Computed values

kesterite copper zinc silicon sulfide, on the lattice of Cu2ZnGeS4
functional: hybrid DFT (HSE06)
Debye temperature ΘD from the average sound velocity: 380.0 K

ZrCo2P2 (I4/mmm)
functional: PBEsol+SOC
magnetic moment per atom: 0.20 μ_B/atom

Bi2InGaC2O2 (P3m1)
functional: SevenNet-0+D3(BJ) (machine-learned potential)
enthalpy of formation: 0.05 eV/atom

C7H8S (P21), +3.6% biaxial strain in the (010) plane
functional: rVV10
mh* (harmonic average over directions): 6.003 m_e
strain energy Es: 0.626 meV/atom
average in-plane stress (tensile positive): 0.267 GPa

W2MoSe6 (P-6m2), at 2 GPa
functional: r2SCAN+D3(BJ)
me*: 0.54 m_e

MnCu5 (Cmmm)
functional: hybrid DFT (HSE06)
atomic volume: 12.7 Å³ per atom

Y2Mn3RuSi4 (P-4m2)
functional: DFT (r2SCAN)
elastic stiffness c13: 80.02 GPa
elastic stiffness c33: 217.2 GPa
elastic stiffness c44: 101.6 GPa
maximum atom-resolved spin moment: 3.078 μ_B
Poisson's ratio (Voigt–Reuss–Hill average): 0.234
speed of sound (longitudinal, polycrystalline): 6.525 km/s

SbGaO2Se (P4mm), -1.5% biaxial strain in the (001) plane
functional: MS2
strain energy Es: 5.579 meV/atom
average in-plane stress (tensile positive): -3.500 GPa

Pb5Se3Te2 (C2/m), at 1.5 GPa
functional: DFT-LDA
computed band gap Eg: 0.42 eV

LiBi4Nb3O14 (C2/c)
functional: vdW-DF3-opt1
computed band gap Eg: 2.92 eV
experimental value: band gap 3.0 eV

Sn2GeSe3 (C2/c)
functional: DFT (r2SCAN)
crystal density: 5.901 g cm⁻³
mean NN distance: 2.841 Å
lattice constant a: 7.258 Å
b lattice parameter: 12.46 Å
c: 7.203 Å
β angle of the conventional unit cell: 109.1 deg

Sr2PbB3P3O15 (C2), +2% uniaxial strain along [100]
functional: hybrid DFT (HSE06)
computed lowest direct bandgap: 6.846 eV

In2Al2STe3 (P3m1), +1% biaxial strain in the (0001) plane
functional: DFT-LDA
computed lowest direct bandgap: 0.349 eV

PdAu4Ag3 (I4/mmm), +1.2% biaxial strain in the (001) plane
functional: DFT (r2SCAN)
atomic volume: 17.1 Å³ per atom

Ta5Sn3 (I4/mcm)
functional: PET-MAD-S 1.6 (machine-learned potential)
K0: 162 GPa

cubic perovskite SrNbO3 (Pm-3m), at 15 GPa
functional: MACE-MPA-0 (machine-learned potential)
atomic volume: 12.7 Å³ per atom
experimental value: SrNbO3 (Pnma) at ambient pressure: volume 13.07 Å³/atom (diffraction)

PtIrGeSi (Pm), +0.75% biaxial strain in the (010) plane
functional: DFT (r2SCAN)
density of states within about 0.2 eV of the Fermi energy: 0.152 states/eV per atom
strain energy Es: 1.702 meV/atom
average in-plane stress (tensile positive): 2.410 GPa

Ge5C (Fmmm)
functional: optB88-vdW
density of states within about 0.4 eV of the Fermi energy: 0.167 states/eV per atom

In2Ga2BSb5 (R3m)
functional: PET-OMAD-S (machine-learned potential)
remark: without LO-TO splitting
top zone-centre optical mode: 520 cm⁻¹

Mg2HgZnSeTe3 (Pm)
functional: MN12-SX
computed band gap Eg: 1.69 eV

Ag2CdSnS2Se2 (Aem2)
functional: WC
remark: doubtful: it includes the strain energy of another functional's geometry
energy difference ΔE with respect to the Fmm2 ordered configuration: 70.50 meV/atom

MnRhNi6 (Fmmm)
functional: MACE-MPA-0 (machine-learned potential)
frequency of the lowest Γ-point optical mode (negative values denote imaginary frequencies): 121.9 cm⁻¹

WPd (P4/nmm)
functional: MS-PBEl
computed band gap Eg: 0.00 eV

ZrWSe4 (P2/m)
functional: vdW-DF-cx
density of states within about 0.2 eV of the Fermi energy: 0.559 states/eV per atom